Within PBEsol, GeSiO4 (space group Cmmm) (+1.6% biaxial strain in the (010) plane, other dimensions held) is found to have a calculated smallest direct gap of 2.615 eV. Sr$_{2}$OI$_{2}$ (space group Ibam, No. 72) (+2% biaxial (100) strain at constant perpendicular cell length) was studied in vdW-DF-cx, where its calculated smallest direct gap equals 3.293 eV. CaO2 (space group Immm) was studied in WC, where its calculated smallest direct gap equals 2.329 eV. InGaAlN3 (space group P3m1) (+1% uniaxial strain along [0001]) was studied in HSE06, where its calculated smallest direct gap equals 1.863 eV. Within AM05, CdSr$_{2}$O$_{3}$ (space group Imm2, No. 44) (+0.8% equibiaxial strain in (001)) is found to have a calculated smallest direct gap of 1.712 eV. Ti$_{4}$Sr$_{3}$BaO$_{12}$ (space group P4/mmm, No. 123) was studied in HSE06, where its calculated smallest direct gap equals 3.503 eV. In experiments on Ba0.25Sr0.75TiO3 (alloy, Pm-3m), the band gap is 3.4 eV (film, UV-vis spectrophotometry). AlNbO4 (space group Cmmm) (on the lattice of TiNbO4) was studied in HSE06, where its calculated smallest direct gap equals 2.955 eV. GaInB$_{4}$N$_{6}$ (space group Cm, No. 8) was studied in HSEsol+SOC, where its calculated smallest direct gap equals 1.874 eV. Within HSE06, La3AuS6 (space group P-1) (-2.4% biaxial strain in the (001) plane) is found to have a calculated smallest direct gap of 1.832 eV, an energy relative to the unstrained cell of 10.07 meV/atom and a mean in-plane stress, positive in tension of -2.628 GPa. anti-Ruddlesden–Popper Bi$_{2}$Ca$_{4}$O (strained +2.25% in shear between [001] and [110]) was studied in HSE06, where its calculated smallest direct gap equals 1.760 eV, its energy relative to the unstrained cell equals 1.153 meV/atom and its shear stress equals 0.619 GPa. Within PBEsol, Ga$_{3}$In$_{2}$AsP$_{4}$ (space group Imm2, No. 44) is found to have a calculated smallest direct gap of 0.738 eV. Within EV93, Al$_{5}$N$_{2}$P$_{2}$As (space group Imm2, No. 44) is found to have a calculated smallest direct gap of 1.889 eV. Within TASK, MgGa2O4 (space group Cmcm) (on the lattice of MgAl2O4) is found to have a calculated smallest direct gap of 5.900 eV. Within PBEsol, Ag$_{4}$NaBr$_{5}$ (space group I4/mmm, No. 139) is found to have a calculated smallest direct gap of 2.179 eV. Zn$_{2}$Ba$_{2}$O$_{2}$SeTe (space group P3m1, No. 156) was studied in HSE06, where its calculated smallest direct gap equals 1.951 eV. Within TM, Cu$_{2}$SrO$_{2}$ (space group I4$_{1}$/amd, No. 141) (+2% uniaxial deformation along [001]) is found to have a calculated smallest direct gap of 1.630 eV. Experiment gives unstrained Cu2SrO2 (I41/amd) a band gap of 3.3 eV. α-Bi$_{2}$O$_{3}$ (space group P2$_{1}$/c, No. 14) (+0.8% equibiaxial strain in (001)) was studied in PBEsol, where its calculated smallest direct gap equals 2.416 eV. Experiment gives unstrained Bi2O3 (β, tetragonal, P-421c) a band gap of 2.58 eV. In$_{2}$O$_{3}$ (space group C2/m, No. 12) (uniaxial ε_[100] = +3%, ε$_{⊥}$ = 0) was studied in HSE06, where its calculated smallest direct gap equals 2.117 eV, its energy relative to the unstrained cell equals 6.127 meV/atom and its uniaxial stress, positive in tension equals 4.596 GPa. As measured, unstrained In2O3 (Ia-3) has an optical gap of 3.7 eV. Within mTASK, SnSi$_{5}$P$_{8}$ (space group Pm, No. 6) (remark: doubtful: the cells may differ in a second way, such as a distortion that only some of them made, so their differences needn't come from the stated change) is found to have a calculated smallest direct gap of 0.918 eV. Within DD-PBE0, Pt$_{2}$HfS$_{2}$Se$_{4}$ (space group C2/m, No. 12) is found to have a calculated smallest direct gap of 1.493 eV. Mo$_{3}$S$_{5}$Te (space group Cm, No. 8) was studied in HSE06+D3(BJ), where its calculated smallest direct gap equals 1.456 eV and its hole mass (harmonic mean over directions) equals 0.705 m_e. Within r2SCAN, tetragonal SrHfO3 (space group I4/mcm) (+3% biaxial strain in the (100) plane) is found to have a calculated smallest direct gap of 4.283 eV. In experiments on SrHfO3 (Pnma), the band gap is 6.1 eV (film, spectroscopic ellipsometry). Within M06-HF, SnPb$_{2}$MgSe$_{4}$ (space group C2/m, No. 12) (under 3 GPa) is found to have a calculated smallest direct gap of 4.622 eV. Within HSE06+D3(BJ), Al$_{3}$Ga$_{3}$TeSe$_{2}$S$_{3}$ (space group P31m, No. 157) (+2% equibiaxial strain in (0001)) is found to have a calculated smallest direct gap of 1.934 eV, an energy relative to the unstrained cell of 7.095 meV/atom and a mean in-plane stress, positive in tension of 2.381 GPa. Within PBEsol, MoLi$_{3}$O$_{3}$F$_{3}$ (space group R3, No. 146) (under 3 GPa) is found to have a calculated smallest direct gap of 4.215 eV. Al$_{2}$MgSe$_{4}$ (space group I$\bar{4}$2m, No. 121) was studied in HSE06, where its calculated smallest direct gap equals 3.150 eV. Within r2SCAN+D3(BJ)-ATM, Sc$_{3}$YO$_{8}$ (space group Cm, No. 8) (-1.6% equibiaxial strain in (010)) is found to have a calculated smallest direct gap of 4.207 eV. Within RS-DDH, LaKCs$_{2}$Cl$_{6}$ (space group Fm$\bar{3}$m, No. 225) is found to have a calculated smallest direct gap of 8.232 eV. Zn$_{3}$CdS$_{3}$Te (space group P3m1, No. 156) (-1.5% uniaxial deformation along [1$\bar{1}$00]) was studied in HSE06, where its calculated smallest direct gap equals 1.016 eV, its energy relative to the unstrained cell equals 1.168 meV/atom and its uniaxial stress, positive in tension equals -1.053 GPa. Rh$_{2}$Ti$_{2}$AsP (space group P$\bar{4}$m2, No. 115) (at the lattice parameters of Zr$_{2}$Rh$_{2}$AsP) was studied in DD-RSH-CAM, where its calculated smallest direct gap equals 1.393 eV. MgCa$_{3}$PSbI$_{2}$ (space group Pm, No. 6) (at the lattice parameters of Ca$_{3}$MgPAsI$_{2}$) was studied in HSE06, where its calculated smallest direct gap equals 1.335 eV. LiCa2PSe (space group P4/mmm) (-4.5% biaxial strain in the (001) plane) was studied in DD-r2SCANH, where its calculated smallest direct gap equals 2.588 eV.